At the GFN1-xTB (tight binding) level, ordered Zr<sub>0.25</sub>Ti<sub>0.75</sub>O<sub>2</sub> (P-4m2) (ε_[110] = -1.5%, uniaxial) shows a volume of 10.9 A^3/atom.
According to MACE-MPA-0 (machine-learned potential), W<sub>2</sub>In<sub>2</sub>PC (Amm2) has a formation energy from the elements of 0.25 eV per atom.
At the PBEsol level, Sn2Ge3Si3 (Cm) (-2.4% uniaxial strain along [100]) shows a mean density of states in a window of roughly ±0.4 eV centred on E<sub>F</sub> of 0.072 states/eV per atom, a strain energy per atom of 5.287 meV/atom and an applied uniaxial stress (σ > 0 for tension) of -2.925 GPa.
According to PBEsol, spinel nickel germanate (ferromagnetic) has a highest spin moment of any atom of 1.538 μ_B. When Ni2GeO4 (cubic, Fd-3m) is measured, the ordered moment is 2.2 μB (for Ni, 4.2 K).
At the PET-OMat-S+D3(BJ) (machine-learned potential) level, ordered Ga<sub>0.5</sub>Al<sub>0.5</sub>P<sub>0.5</sub>Sb<sub>0.5</sub> (Pmm2) (+1% (010) biaxial strain) shows a min. optical phonon freq. at Γ (imag. as negative) of 73.47 1/cm.
According to PET-MAD-S 1.6 (machine-learned potential), Si<sub>3</sub>Al (I4/mmm) (at 8 gigapascals) (remark: doubtful: it relaxed to a cell whose proportions differ from the given one's by over 8%) has a volume of 13.4 A^3/atom.
According to PBE, V<sub>2</sub>AlO<sub>4</sub> (Fd-3m) (shear strain of +2.25% between the [110] and [001] directions) has a mean density of states in a window of roughly ±0.4 eV centred on E<sub>F</sub> of 0.657 states/eV per atom, a strain energy per atom of 1.111 meV/atom and a τ<sub>shear</sub> of 1.567 GPa.
At the LDA level, ZrSi<sub>2</sub>O<sub>6</sub> (C222) shows a volume of 16.7 A^3/atom.
At the LDA level, In2SeS (R3m) shows a formation energy from the elements of -0.54 eV per atom.
At the HSE06@PBE level, ZnSnO<sub>3</sub> (zinc metastannate) (R32) (at 7.5 gigapascals) shows a computed E<sub>g</sub>^dir of 3.298 eV. When ZnSnO3 (R-3) at ambient pressure is measured, the band gap is 3.7 eV (powder, optical absorption).
At the SCAN level, ordered W<sub>0.5</sub>Mo<sub>0.5</sub>SeTe (P-6m2) (remark: doubtful: it includes the strain energy of another functional's geometry) shows a formation energy from the elements of -0.37 eV per atom.
At the PBEsol level, hexagonal close-packed tantalum shows a mean density of states in a window of roughly ±0.2 eV centred on E<sub>F</sub> of 1.230 states/eV per atom and a structural energy difference ΔE relative to the bcc phase of 303.3 meV/atom.
At the LDA level, Ge<sub>2</sub>VSbTe<sub>5</sub> (P3m1) (-2.25% biaxial strain in (0001), no Poisson relaxation) shows a mean density of states in a window of roughly ±0.2 eV centred on E<sub>F</sub> of 0.457 states/eV per atom, a spin polarization ratio near the Fermi energy of 93.36 % and a highest spin moment of any atom of 1.964 μ_B.
At the GW (G0W0@PBE) level, zinc-blende aluminum phosphide (F-43m) (ε_[110] = -1.6%, uniaxial) shows a computed energy band gap of 2.18 eV. Measurements on unstrained AlP (F-43m) find a band gap of 2.45 eV (300 K).
At the PBEsol level, AlBP<sub>2</sub> (P3m1) (+2% (0001) biaxial strain) shows a computed E<sub>g</sub>^dir of 0.657 eV.
At the PBE level, MoZrC<sub>2</sub> (P6<sub>3</sub>mc) (at 6 gigapascals) shows an a-axis length of 3.615 Å, a c-axis lattice parameter of 9.687 Å, a mass density of 6.398 g cm⁻³, a mean nearest-neighbour (NN) spacing of 2.013 Å and an average nearest-neighbor distance at the 4-coordinate Zr site of 2.178 Å.
At the SevenNet-l3i5 (machine-learned potential) level, In3PAs2 (I-4m2) shows a C44 of 29.57 GPa, a ν<sub>VRH</sub> of 0.287, a Vickers hardness (empirical model) of 3.758 GPa, a speed of sound (longitudinal, polycrystalline) of 4.048 km/s, a v<sub>t</sub> (polycrystal) of 2.213 km/s and an elastic Debye temperature θ<sub>D</sub> of 240.2 K.
At the LDA level, NaLiTaVO6 (R3) (-1.2% biaxial strain in the (11-20) plane) shows a volume of 10.1 A^3/atom.
At the PET-OMat-S (machine-learned potential) level, Sr2GaPN4 (P4mm) shows a min. optical phonon freq. at Γ (imag. as negative) of -339.6 1/cm.
According to vdW-DF2, SnHgS<sub>2</sub> (P-6m2) has a volume of 33.7 A^3/atom.
At the PBEsol level, CuAlTe<sub>2</sub> (copper aluminum ditelluride) (I-42d) shows a volume of 26.9 A^3/atom.
According to r2SCAN+D3(BJ), gamma-gallium selenide (+2.4% (0001) biaxial strain) has an a-axis length of 3.844 Å, a c-axis lattice parameter of 23.66 Å, a mass density of 4.893 g cm⁻³, a mean nearest-neighbour (NN) spacing of 2.458 Å, a shortest Ga–neighbor distance in the first coordination shell of 2.434 Å and a maximum distance from Ga to its first-shell neighbors of 2.483 Å. In experiments on unstrained GaSe (hexagonal, P63/mmc), the density is 5.03 g/cm³. In experiments on unstrained GaSe (γ (3R), R3m), a = 3.755, c = 23.91 Å.
According to SCAN, zinc-blende ZnS (F-43m) (-1.6% uniaxial strain along [001]) has a harmonic mean of the directional hole effective masses of 0.390 m_0. In the lab, unstrained ZnS (zincblende, F-43m) shows a hole mass of 0.59 m_e (300 K).
According to r²SCAN, ordered CsBaCl<sub>1.5</sub>Br<sub>1.5</sub> (Pmm2) has a formation energy from the elements of -2.48 eV per atom.